Calculated properties

Q: What does r2SCAN give for MgLa2ZrO6 (R3) (remark: doubtful)?
A: The formation energy is -3.58 eV per atom.

Task: estimate the r2SCAN result for HgAl2 (Fm-3m).
Answer: density of states N(E) averaged over approximately EF ± 0.2 eV 0.231 states/eV per atom and average vF 10.64 10⁵ m/s

Task: estimate the HSE06 result for B2PSb (R3m) (+4.5% biaxial strain in the (0001) plane, other dimensions held).
Answer: calculated Eg 1.21 eV

Q: What does r2SCAN give for LaNbO4 (P4/nbm)?
A: The cell volume per atom is 13.9 Å3/atom.
Measurements on LaNbO4 (C2/c) find a volume of 13.85 Å³/atom (diffraction).

Task: estimate the r2SCAN result for Pd3S2 (R32).
Answer: cell volume per atom 17.2 Å3/atom

Q: What does PET-OMAD-S+D3(BJ) (machine-learned potential) give for NaLiZnSeS (Cm)?
A: The polycrystalline shear wave velocity is 2.657 km s⁻¹ and the θD from elastic constants is 334.0 K.

Q: What does PET-MAD-S 1.6+D3(BJ) (machine-learned potential) give for Br (bromine) (R-3m)?
A: The cell volume per atom is 33.3 Å3/atom.
Experiment gives Br (Cmce) a volume of 32.57 Å³/atom (123 K, diffraction).

Task: estimate the LDA result for Sb3AlN3As (Pm).
Answer: calculated Eg 0.00 eV

Task: estimate the HSE06 result for SrPdAuSi2 (I-4m2) (-2.4% uniaxial strain along [110]).
Answer: density of states N(E) averaged over approximately EF ± 0.2 eV 0.341 states/eV per atom

Task: estimate the SG4 result for Au3Zn2Al (Cmmm).
Answer: formation energy -0.27 eV per atom

Task: estimate the HSE06 result for ZnAlPSe (R3m) (+2.4% biaxial strain in the (0001) plane).
Answer: calculated smallest direct gap 2.827 eV

Task: estimate the PBEsol result for LaPdIrGe2 (I-4m2).
Answer: C33 181.4 GPa, C44 70.70 GPa, direction-averaged Drude plasma frequency 3.278 eV, basal-plane Drude plasma energy ħω_p 3.304 eV, Drude plasma energy ħω_p along the c axis 3.225 eV and product of resistivity and electron mean free path, averaged over directions 15.94 10⁻¹⁶ Ω m²

Task: estimate the r2SCAN result for SrLaPt2P2 (P-3m1).
Answer: product of resistivity and electron mean free path along the c direction 927.8 10⁻¹⁶ Ω m²

Q: What does HISS give for Zn2Sn2As3Sb (C2) (-0.8% biaxial strain in the (001) plane)?
A: The calculated Eg is 0.91 eV.

Task: estimate the PBEsol result for Zn5S2Se2Te (R3m).
Answer: C33 123.4 GPa, C44 24.43 GPa, VRH Poisson's ratio 0.305, aggregate compressional wave velocity VP 4.523 km s⁻¹, polycrystalline shear wave velocity 2.397 km s⁻¹ and θD from elastic constants 284.2 K

Q: What does LMBJ give for Mg2SiGeAs4 (I-4)?
A: The me* is 0.56 mₑ.